[SCAN] AgCoO2 in P4/mmm, at 16 GPa (remark: not the ground state): net spin moment = 0.75 μ_B/atom
[vdW-DF-cx] Cs₂PbSnCl₆ in P4/mmm, No. 123: orientationally averaged effective hole mass (harmonic average) = 0.155 m_e
[PBEsol] Sb2RuAlO6 in C2/m: average volume per atom = 11.6 Å^3/atom
[PBEsol] ScTaSbP in P-6m2, +1.2% uniaxial strain along [0001]: ⟨ε_⊥⟩ = -0.479 %
[PBE] fluorite-type lead fluoride, +2.4% biaxial strain in (001), no Poisson relaxation: average electron effective mass = 0.71 m_e
[PBE] In₄P₂AsSb in P4̄m2, No. 115: average volume per atom = 29.6 Å^3/atom
[PBEsol] hexagonal nickel(II) telluride: formation energy from the elements = -0.24 eV atom⁻¹ [lab value: formation enthalpy = -35.6 kJ/mol (hexagonal, 298 K)]
[PBE+D3(BJ)] ScTaCl₈ in P2, No. 3, +2% biaxial strain in (001), no Poisson relaxation (remark: without LO-TO splitting): top zone-centre optical mode = 404 cm^-1
[PET-OMat-S (machine-learned potential)] Mg₃CdGe₂Si₂N₈ in P1, No. 1: average volume per atom = 11.8 Å^3/atom
[PBE] SrCa₂F₆ in I4/mmm, No. 139, -1% (001) biaxial strain: average electron effective mass = 0.57 m_e
[HSE06@PBE] GeSi₅ in Pm, No. 6, shear strain of +1.2% between the [010] and [001] directions: theoretical VBM–CBM gap = 0.98 eV
[GW (G0W0 from PBE)] boron nitride in Fmm2, No. 42, uniaxially strained by +2.4% along [100]: theoretical min. direct gap = 6.136 eV [lab value: BN (hexagonal layered, P63/mmc): smallest direct gap = 6.36 eV (film, 300 K, photocurrent excitation spectroscopy)]
[HSE06] Sb2Te2Se, sheet: ionization potential (IP) = 5.27 eV
[optB88-vdW] PtPdTe₂S₂ in Pm, No. 6, -1.6% (001) biaxial strain: density of states N(E) averaged over approximately E_F ± 0.2 eV = 0.203 states/eV per atom, ΔE vs. the undeformed cell = 0.415 meV/atom, average of the two in-plane principal stresses (tension taken as positive) = -0.549 GPa
[WC] gallium nitride in P6̄m2, No. 187 (remark: doubtful: it includes the strain energy of another functional's geometry): formation energy from the elements = 0.35 eV atom⁻¹ [lab value: GaN (P63mc): formation enthalpy = -130 kJ/mol (a quantity whose measured values have been debated)]
[r2SCAN+D3(BJ)] ZrSnS3Se in P3m1, -0.75% biaxial strain in the (0001) plane: theoretical min. direct gap = 1.576 eV
[PBE] tantalum pentoxide in Cmmm, No. 65: theoretical VBM–CBM gap = 2.21 eV [lab value: Ta2O5 (phase not stated): band gap = 3.9 eV]
[revPBE] Fe₄Ni in I4/mmm, No. 139: net spin moment = 2.15 μ_B/atom [lab value: Fe0.8Ni0.2 (alloy): saturation moment per atom = 2.22 μB]
[r2SCAN] ordered Ge₀.₂₅Si₀.₇₅O₂ in P4̄, No. 81: average volume per atom = 15.1 Å^3/atom
[PBE] Fe₆Sn₄C in P6₃/mmc, No. 194: theoretical E_g sampled on the k-grid (possibly larger than the full-zone gap, set to 0 when less than 0.1 eV) = 0.00 eV
[r2SCAN] Ti2NbN3 in Immm: crystallographic density D_x = 6.420 g/cm³, mean nearest-neighbour distance = 2.120 Å
[LDA] MnSe in P63/mmc: Θ_D (elastic) = 316.8 K [lab value: MnSe (cubic, Fm-3m): Debye temperature = 360 K]
[WC] PtCoO2 in R-3m: theoretical VBM–CBM gap = 0.00 eV [lab value: band gap = 0 eV (delafossite 3R, metallic, no gap)]
[PBE0] zinc blende ZnSe in F4̄3m, No. 216, +2% biaxial strain in (111), no Poisson relaxation: theoretical VBM–CBM gap = 2.43 eV [lab value: unstrained ZnSe (F-43m): band gap = 2.67 eV (300 K, direct)]